Task: estimate the HSE06 hybrid DFT result for TbMnO3 (Pnma) (remark: 4f levels left out).
Answer: theoretical bandgap energy 2.93 eV
When TbMnO3 (Pnma) is measured, the smallest direct gap is 1.7 eV (single crystal, 295 K, ellipsometry).

Q: What does PBE0 give for thorium oxysulfide (ThOS) (P4/nmm, No. 129)?
A: The theoretical bandgap energy is 2.69 eV.
Experimentally, it has a band gap of 2.22 eV (single crystal, single-crystal optical absorption).

Q: What does r²SCAN0 give for AlB2-type vanadium diboride (P6/mmm, No. 191)?
A: The isotropic modulus of rigidity is 287 GPa, the polycrystalline Young's modulus E is 666 GPa, the Poisson's ratio (polycrystalline average) is 0.158, the elastic constant C11 is 787 GPa, the elastic constant C12 is 138 GPa and the elastic constant C13 is 121 GPa.
Experimentally, it has a Young's modulus of 510 GPa.

Task: estimate the r2SCAN meta-GGA result for B2 PdAl.
Answer: cell length a 3.050 Å
When it is measured, a = 3.043 Å (CsCl type, high-temperature modification, X-ray diffraction).

Task: estimate the r²SCANh result for orthorhombic chrome carbide.
Answer: cell length a 5.636 Å, lattice constant b 2.787 Å and c lattice constant 11.662 Å
When it is measured, a = 5.533, b = 2.829, c = 11.472 Å (diffraction, on the paper's own axes).

Task: estimate the r²SCAN+rVV10 result for vanadium aluminum carbide MAX phase (P63/mmc, No. 194).
Answer: E_coh 5.93 eV per atom

Task: estimate the r²SCAN0 result for high-temperature Ru2Ge3.
Answer: mean atomic volume 14.8 Å³/atom
In experiments on it, the volume is 14.76 Å³/atom (diffraction).

Q: What does r2SCAN meta-GGA give for potassium triborate (KB3O5) (P21/c, No. 14)?
A: The enthalpy of formation is -2.59 eV per atom.
In the lab, K2B6O10 (phase not stated) shows a formation enthalpy of -1107.4 kcal/mol (polycrystal, 298 K, solution calorimetry).

Q: What does PBE0 give for hexagonal lutetium manganite (P63cm, No. 185)?
A: The theoretical smallest valence-to-conduction band separation at the same k-point is 3.44 eV.
Experimentally, LuMnO3 (P63cm) has a smallest direct gap of 1.5 eV (film, direct Tauc plot).

Q: What does r²SCAN0 give for cubic perovskite cesium lead chloride?
A: The mean atomic volume is 36.5 Å³/atom.
Measurements on it find a volume of 35.22 Å³/atom (diffraction).

Q: What does LAK give for calomel (mercurous chloride)?
A: The enthalpy of formation is -0.70 eV per atom.
Measurements on it find a formation enthalpy of -63.32 kcal/mol for Hg2Cl2 (298.15 K).

Q: What does mBJ give for HgIn2Te4 (I-42m) (on the r2SCAN+rVV10 structure)?
A: The theoretical bandgap energy is 1.11 eV.
In experiments on it, the band gap is 0.9 eV (defect stannite, single crystal, 300 K, direct, E perpendicular to c, electroreflectance).

Task: estimate the vdW-DF3-opt2 result for pyrite-type zinc disulfide.
Answer: cell length a 5.944 Å
In experiments on it, a = 5.954 Å.

Q: What does r²SCAN+rVV10, corrected for spin-orbit coupling give for CaSnSiO5 (C2/c, No. 15)?
A: The theoretical bandgap energy is 4.29 eV.

Q: What does optB88-vdW give for NaYbP2S6 (P-1, No. 2)?
A: The mean atomic volume is 22.3 Å³/atom.

Q: What does r²SCAN+U, with HSE06's ε∞ give for orthorhombic yttrium orthoferrite (Pnma, No. 62)?
A: The static dielectric constant ε0 is 24.2.

Q: What does revPBE give for kosmochlor (NaCrSi2O6)?
A: The mean atomic volume is 11.1 Å³/atom.
As measured, it has a volume of 10.46 Å³/atom (diffraction).

Q: What does r²SCAN+rVV10 give for chalcopyrite magnesium silicon phosphide (I-42d, No. 122)?
A: The theoretical bandgap energy is 1.55 eV.
In the lab, it shows a band gap of 2.2 eV.

Q: What does PBE0 give for AlVTe2O8 (P21/c, No. 14)?
A: The enthalpy of formation is -1.85 eV per atom.

Q: What does r²SCAN0 give for scheelite-type barium molybdate (with r2SCAN cell and atomic positions)?
A: The theoretical bandgap energy is 6.65 eV.
When it is measured, the optical gap is 4.3 eV (scheelite, powder, solid-state synthesis at 900 C, crystallite size 154 nm, UV-Vis absorption).

Q: What does HSEsol give for Pb5Ge3O11 (P3)?
A: The bulk modulus is 37 GPa.
Experiment gives it a bulk modulus of 39.44 GPa (trigonal, single crystal, 298 K, Hill average of single-crystal constants, adiabatic, resonance).

Task: estimate the PBE0 result for double perovskite Ca2InNbO6.
Answer: theoretical bandgap energy 5.90 eV

Q: What does DFT (PBE) give for alpha-manganese molybdate (C2/m, No. 12)?
A: The enthalpy of formation is -1.85 eV per atom.
As measured, it has a formation enthalpy of -1191.6 kJ/mol (monoclinic, 298 K).

Task: estimate the DFT (PBE) result for titanium trisulfide (TiS3) (P21/m, No. 11).
Answer: enthalpy of formation -0.98 eV per atom